Simulation summary

Formula, Symmetry, System, Method, Result, expt.
Mn1 Ni1, P4/mmm, -, revPBE, volume per atom 12.1 Å^3/atom, volume = 11.89 Å³/atom (diffraction)
YbTe, Fm-3m, -, SCAN, formation energy per atom -1.69 eV atom⁻¹, -
potassium orthotungstate, C2/m, -, RPBE, calculated E_g 4.57 eV, -
B2 Co3 Lu1, P6/mmm, -, PBE+D3, lattice parameter a 4.908 Å; lattice constant c 2.978 Å, "a = 4.959, c = 3.035 Å (diffraction)"
B6 Ba2 H4 O13, P2₁, -, vdW-DF3-opt2, volume per atom 9.8 Å^3/atom, "volume = 9.86 Å³/atom (296 K, diffraction)"
rhombohedral dibismuth triselenide, R-3m, -, r²SCAN, longitudinal sound speed 2.43 km s⁻¹; transverse sound velocity 1.43 km s⁻¹; θ_Debye 139 K, Debye temperature = 180 K
rocksalt europium monotelluride, -, -, optB88-vdW, bulk modulus B_0 37 GPa, bulk modulus = 40 GPa
Ni3 Sn4, C2/m, -, rVV10, shear modulus of a randomly oriented polycrystal 43.6 GPa; polycrystalline Young's modulus E 113 GPa; polycrystalline Poisson's ratio ν 0.297; stiffness matrix element C11 162 GPa; stiffness matrix element C12 61.3 GPa; stiffness matrix element C13 57.0 GPa, "shear modulus = 45 GPa, Young's modulus = 148 GPa (nanoindentation), Poisson's ratio = 0.33 (298 K)"
scheelite-type strontium molybdate(VI), I4₁/a, -, HSE06+D3, θ_Debye 382 K, "Debye temperature = 252 K (scheelite, from elastic constants)"
cubic Laves phase LaRu₂, -, -, r2SCANh, volume per atom 19.1 Å^3/atom, volume = 19.10 Å³/atom (diffraction)
rock-salt AgCl, Fm-3m, -, BEEF-vdW, lattice parameter a 5.702 Å, a = 5.547 Å (sodium chloride structure)
cubic thorium(IV) oxide, -, -, SCAN, stiffness matrix element C33 376 GPa; stiffness matrix element C44 79.9 GPa; stiffness matrix element C66 79.9 GPa, "C44 = 79.7 GPa (fluorite, single crystal)"
antifluorite Rb2O, Fm-3m, -, BLYP, calculated minimum direct band gap 1.75 eV, -
cubic strontium titanium trioxide, Pm-3m, -, r2SCAN+rVV10, NAC-corrected ω_max at Γ 785 cm^-1, -
orthorhombic europic fluoride, -, -, rev-vdW-DF2, volume per atom 12.9 Å^3/atom, volume = 12.74 Å³/atom (diffraction)
Laves phase RbBi₂, -, -, revTPSS, longitudinal sound speed 2.47 km s⁻¹; transverse sound velocity 1.21 km s⁻¹; θ_Debye 122 K, "Debye temperature = 127 K (single crystal, calorimetric, low-temperature specific heat)"
zinc tungsten oxide, P2/c, -, GGA-PBEsol, formation energy per atom -1.99 eV atom⁻¹, formation enthalpy = -293 kcal/mol (298 K)
NdB4, P4/mbm, -, vdW-DF3-opt2, lattice parameter a 7.210 Å; lattice constant c 4.102 Å, "a = 7.22, c = 4.103 Å (295 K, powder XRD)"
bismuthyl iodate, Pca2₁, using the r2SCAN-rVV10 relaxed structure, QSGW, calculated minimum direct band gap 4.99 eV, -
iridium disulphide, Pnma, -, HSEsol, lattice parameter a 19.581 Å; unit cell dimension b 3.550 Å; lattice constant c 5.579 Å, "a = 19.791, b = 3.567, c = 5.624 Å (diffraction, on the paper's own axes)"
LuAu2, I4/mmm, -, B3LYP, lattice parameter a 3.732 Å; lattice constant c 9.082 Å, "a = 3.623, c = 8.875 Å (MoSi2 type)"
iridium trisilicide, P6₃mc, -, BEEF-vdW, lattice parameter a 4.769 Å; lattice constant c 6.443 Å, "a = 4.354, c = 6.628 Å (hexagonal IrSi3 type, powder)"
CsCl-type ScPd, -, -, HSEsol, formation energy per atom -1.01 eV atom⁻¹, "formation enthalpy = -178 kJ/mol (give or take 0.023, by direct synthesis calorimetry)"
Al3 H3 Mn2 O14 Si3, P2₁/m, -, GGA-PBE, volume per atom 9.4 Å^3/atom, volume = 9.33 Å³/atom (diffraction)